Computed values

Experiment gives Co3La2 (Cmce) an ordered moment of 0.35 μB (powder, for Co, neutron diffraction). With r²SCAN, we obtain for Co$_3$La$_2$ (Cmce, No. 64) a largest atom-resolved magnetic moment of 1.64 μB, a μ$_{0M}$ of 0.00 T, an absolute DOS spin polarization at E$_F$ of 0.00 % and an E(lowest non-FM order) − E(FM) of -33 meV per magnetic atom. In experiments on KAg2FeV2O8 (P-3), the ordered moment is 3 μB (for Fe, 1.5 K, neutron powder diffraction). Calculations on KAg2FeV2O8 (P-3) with r2SCAN+U yield a largest atom-resolved magnetic moment of 4.03 μB, a μ$_{0M}$ of 0.00 T and an E(lowest non-FM order) − E(FM) of -1 meV per magnetic atom. In the lab, CoCsO2 (Cmce) shows an ordered moment of 2.628 μB (for Co, 300 K, neutron powder diffraction). Calculations on β-CoCsO$_2$ with r²SCAN yield a largest atom-resolved magnetic moment of 2.61 μB, a μ$_{0M}$ of 0.00 T and an E(lowest non-FM order) − E(FM) of -173 meV per magnetic atom. Calculations on GeNi$_5$ (Cmme, No. 67) with r²SCAN yield a largest atom-resolved magnetic moment of 0.62 μB, a μ$_{0M}$ of 0.00 T, an absolute DOS spin polarization at E$_F$ of 0.00 % and an E(lowest non-FM order) − E(FM) of -4 meV per magnetic atom. Calculations on CoC$_6$H$_2$O$_4$N$_2$·4H$_2$O (P$\bar{1}$, No. 2) with r2SCAN+rVV10 yield a largest atom-resolved magnetic moment of 2.60 μB, a μ$_{0M}$ of 0.00 T and an E(lowest non-FM order) − E(FM) of -3 meV per magnetic atom. Calculations on Al$_5$Fe$_6$Ga (Cmmm, No. 65) with r²SCAN yield a largest atom-resolved magnetic moment of 2.49 μB, a μ$_{0M}$ of 0.00 T, an absolute DOS spin polarization at E$_F$ of 0.00 % and an E(lowest non-FM order) − E(FM) of -120.9 meV per magnetic atom. With r2SCAN+rVV10, we obtain for FeNbTe$_3$ (P2$_1$/m, No. 11) a largest atom-resolved magnetic moment of 2.85 μB, a μ$_{0M}$ of 0.00 T and an E(lowest non-FM order) − E(FM) of -82 meV per magnetic atom. In experiments on Cu3Fe4LaO12 (Im-3), the ordered moment is 4.03 μB (for Fe, 50 K, neutron powder diffraction). With r²SCAN, we obtain for A-site-ordered perovskite Cu$_3$Fe$_4$LaO$_{12}$ a largest atom-resolved magnetic moment of 3.37 μB, a μ$_{0M}$ of 0.82 T, an absolute DOS spin polarization at E$_F$ of 93 % and an E(lowest non-FM order) − E(FM) of 19 meV per magnetic atom. With r²SCAN, we obtain for Nb$_2$O$_6$Sc (P2$_1$/c, No. 14) (remark: the magnetic order is undecided) a largest atom-resolved magnetic moment of 0.22 μB, a μ$_{0M}$ of 0.10 T, an absolute DOS spin polarization at E$_F$ of 70 % and an E(lowest non-FM order) − E(FM) of 2 meV per magnetic atom. With r²SCAN, we obtain for EuCu2O4 (I41/a) a largest atom-resolved magnetic moment of 6.11 μB, a μ$_{0M}$ of 1.03 T, an absolute DOS spin polarization at E$_F$ of 100 % and an E(lowest non-FM order) − E(FM) of 11 meV per magnetic atom. With r²SCAN, we obtain for Ni$_4$O$_6$Zn (Cmcm, No. 63) a largest atom-resolved magnetic moment of 1.59 μB, a μ$_{0M}$ of 0.00 T, an absolute DOS spin polarization at E$_F$ of 0.00 % and an E(lowest non-FM order) − E(FM) of -55 meV per magnetic atom. Calculations on FeCo14Ga (Cmmm) with r²SCAN yield a largest atom-resolved magnetic moment of 2.97 μB, a μ$_{0M}$ of 1.90 T, an absolute DOS spin polarization at E$_F$ of 68 % and an E(lowest non-FM order) − E(FM) of 73 meV per magnetic atom. Calculations on GaGdSn$_2$ (Cmcm, No. 63) with r²SCAN yield a largest atom-resolved magnetic moment of 7.17 μB, a μ$_{0M}$ of 0.00 T, an absolute DOS spin polarization at E$_F$ of 0.00 % and an E(lowest non-FM order) − E(FM) of -18 meV per magnetic atom. Calculations on 2H-NbSe2 (P63/mmc) with r2SCAN+rVV10 (remark: the magnetic order is undecided) yield a largest atom-resolved magnetic moment of 0.54 μB, a μ$_{0M}$ of 0.15 T, an absolute DOS spin polarization at E$_F$ of 56 % and an E(lowest non-FM order) − E(FM) of 2 meV per magnetic atom. Calculations on O$_4$RuTa (I4$_1$md, No. 109) with r²SCAN (remark: the magnetic order is undecided) yield a largest atom-resolved magnetic moment of 0.59 μB, a μ$_{0M}$ of 0.17 T, an absolute DOS spin polarization at E$_F$ of 100 % and an E(lowest non-FM order) − E(FM) of 1 meV per magnetic atom. Calculations on Ca3MgFe2(CO3)6 (P-3) with r²SCAN yield a largest atom-resolved magnetic moment of 3.43 μB and a μ$_{0M}$ of 0.00 T.